Simulation summary

Compound	Space group	Case	Functional	Remark	Volume [Å³ per atom]	experiment
O1-nickel(IV) oxide	-	-1.6% uniaxial strain along [1-100]	rVV10	doubtful: it relaxed to a cell whose proportions differ from the given one's by over 8%	9.9	-
tetragonal SnPb3SeTe3	P4/mmm, tetragonal	-	OFR2	-	31.7	-
orthorhombic NiCuHf2	Amm2, orthorhombic	-	DFT-LDA	-	15.6	-
Cu2MgGeSe4	I-42m	-	PET-MAD-S 1.6 (machine-learned potential)	-	22.7	-
tetragonal GaB2N2P	I-4m2, tetragonal	-	r2SCAN meta-GGA	-	9.6	-
monoclinic Bi3AlGa3As	Pm, monoclinic	-	MACE-MPA-0 (machine-learned potential)	-	30.6	-
AlSb	P63/mmc	+1% biaxial strain in the (0001) plane	DFT (PBEsol)	-	23.2	unstrained AlSb (F-43m): volume 28.86 Å³/atom (diffraction)
CsZnTlF4	I4mm	+3% uniaxial strain along [001]	DFT (PBEsol)	-	18.3	-
orthorhombic InV2Hf3	Cmmm, orthorhombic	-	MACE-MPA-0 (machine-learned potential)	-	19.2	-
monoclinic elemental bromine	P21/c, monoclinic	-	DFT-LDA	-	28.0	Br (Cmce): volume 32.57 Å³/atom (123 K, diffraction)
monoclinic Tl3TeBr	C2/m, monoclinic	+3% biaxial strain in the (100) plane	HSE06 hybrid DFT	-	38.8	-
GeSi2	Imma	at 6 GPa	DFT-LDA	-	19.4	-
monoclinic ordered Ba2AgAs0.5P0.5	P2/m, monoclinic	-	DFT (PBEsol)	-	37.3	-
tetragonal TiAgLiMgSe4	I-4, tetragonal	-	HISS	-	25.3	-
rhombohedral ordered Cd0.4Zn0.6S0.6Se0.4	R3m, rhombohedral	-	r2SCAN meta-GGA	-	23.0	-
cubic Cr4TaTi	F-43m, cubic	+2% biaxial strain in the (110) plane	HSE03+SOC	-	13.5	-